## monoclinic HfSeS in Cm, Sb dopant on a Se site (site 1 of 2), doped with 11.1% antimony
r2SCAN+rVV10 results
remark: doubtful: the moment doesn't fit the electron count, so bands are partly filled on this k-mesh
M_tot per cell: 0.832 Bohr magnetons
largest local magnetic moment (spin contribution): 0.189 Bohr magnetons

## monoclinic LiNa2N3C3O3 in Cm
SCAN results
electron effective mass m*: 0.64 mₑ

## trigonal zinc germanium nitride (ZnGeN2) in P3m1, neutral interstitial H, 36-atom supercell
GGA-PBEsol results
largest host-atom relaxation distance: 0.237 Å

## orthorhombic VHfSi2Ge2 in F222
GGA-PBEsol results
mean atomic volume: 15.0 A^3/atom

## rhombohedral gallium(II) sulfide (GaS) in R3m, 2D sheet, 3 ML
PBE+D3(BJ) results
E_vac − E_CBM: 3.88 eV

## trigonal ordered In0.5Al0.5Sb in P3m1, neutral Al on the Sb site (next to 1 Al and 3 In), 36-atom supercell
HSE results
remark: doubtful: the k-mesh, or the interpolation on it, may be too coarse
M_tot per cell: 2 Bohr magnetons
largest local magnetic moment (spin contribution): 0.106 Bohr magnetons

## rhombohedral WPBr in R3m, 2D sheet, 2 ML
LDA results
remark: doubtful
WF: 5.81 eV

## BaPbSr2Hf4O12 in I4/mmm
MACE-MPA-0 (machine-learned potential) results
ΔHf: -3.32 eV per atom

## WGeSi, (001)-cut slab, thickness ≈ 12 Å, indexed as {110} in the underlying tetragonal cell, Pt substituted for the outermost Ge
GGA-PBEsol results
mean NN distance: 2.598 Å
vertical height h between the lowest and highest atoms: 9.638 Å
nearest-neighbour distance from a substitution site to the rest of the slab: 2.669 Å

## tetragonal CaGeN2(110) in I-42d, 5.7 Å thick
PBE+D3(BJ) results
valence band maximum below the vacuum level: 4.11 eV

## orthorhombic ordered In0.5Ga0.5N in Pmn2_1
rSCAN results
calculated Eg: 0.65 eV
expt.: In0.5Ga0.5N (alloy, wurtzite, P63mc): band gap = 1.75 eV (film, 295 K, optical absorption)

## Ga3NO3 in R-3m, neutral N vacancy, 28-atom cell, from the pure elements
GGA-PBE results
E_form: 3.11 eV

## trigonal Zn3Cd3S4Se2 in P3m1, neutral S on the Se site (next to 1 Cd and 3 Zn), 36-atom supercell
GGA-PBE results
average outward relaxation of the first-neighbor shell around the defect: -0.089 Å
largest host-atom relaxation distance: 0.099 Å

## trigonal ordered AlAs0.5Sb0.5 in P3m1
HSE06@PBE results
calculated Eg: 0.95 eV

## 4Hb-tantalum diselenide in P6_3/mmc, 2D sheet, 2 ML
r2SCAN+D3(BJ) results
remark: doubtful
WF: 5.55 eV

## rhombohedral GaInNAs(11-20) in R3m, 3.7 Å thick
GGA-PBE results
E_vac − E_CBM: 3.55 eV

## berndtite (tin(IV) sulfide) in P-3m1
r2SCAN+D3(BJ) results
a: 3.659 Å
unit cell dimension c: 5.954 Å
theoretical density: 4.397 g/cc
mean NN distance: 2.569 Å
mean bond length at the S site for 3-fold coordination: 2.569 Å
expt.: a = 3.639, c = 5.868 Å (berndtite C6), density = 4.5 g/cm³ (hexagonal)

## monoclinic antimony selenoiodide (SbSeI) in P2_1/c, As dopant on a Se site, substitution level 1/12
r2SCAN+rVV10 results
remark: doubtful: it includes the strain energy of another functional's geometry
substitution energy: 1.57 eV

## Hg2PBr in R3m, sheet, 2 layers
PBE+D3(BJ) results
remark: doubtful
WF: 3.87 eV

## tetragonal Cu2AgNi(100) in I-4m2, 7.4 Å thick
r2SCAN+rVV10 results
WF: 4.63 eV

## monoclinic Si2GeN4(010) in P2_1/m, 7.4 Å thick
SCAN results
E_vac − E_CBM: 4.78 eV

## rhombohedral ordered MgSn0.5Ge0.5O3 in R3, neutral missing Mg atom (site 2 of 2), 40-atom supercell
GGA-PBEsol results
M_tot per cell: 2 Bohr magnetons
largest local magnetic moment (spin contribution): 0.271 Bohr magnetons

## CdScMgSr, (110)-cut slab, thickness t ≈ 8 Å
GGA-PBEsol results
calculated Eg: 0.00 eV

## monoclinic Cu2SrN2 in P2/m
GGA-PBEsol results
calculated Eg: 0.00 eV

## wurtzite zinc(II) sulfide(11-20), 7.7 Å thick
HSE06@PBE results
E_vac − E_CBM: 3.15 eV
expt.: ZnS (phase not stated): electron affinity = 3.82 eV (300 K)

## rhombohedral Ta3SrC6 in R3m
PET-MAD-S 1.6 (machine-learned potential) results
mean atomic volume: 12.4 A^3/atom

## α-germanium(IV) nitride, C dopant on a N site (site 1 of 4), substitution level 1/16
GGA-PBE results
M_tot per cell: 0.999 Bohr magnetons
largest local magnetic moment (spin contribution): 0.388 Bohr magnetons

## rhombohedral chromium silicon telluride (CrSiTe3) in R-3, 2D sheet, 2 ML
LDA results
valence band maximum below the vacuum level: 5.23 eV

## monoclinic ZnCo2MnF8 in Pm
GGA-PBE results
mean atomic volume: 12.5 A^3/atom

## trigonal ordered In0.5Ga0.5Sb(11-20) in P3m1, 4.5 Å thick
GGA-PBE results
valence band maximum below the vacuum level: 5.01 eV

## rhombohedral Pb2GaHg2Pt in R-3m
GGA-PBE results
a: 4.727 Å
unit cell dimension c: 24.52 Å

## tetragonal FeLaSi(100) in P4/nmm, 8.1 Å thick
GGA-PBEsol results
remark: doubtful
surface energy per unit area: 1.54 J m⁻²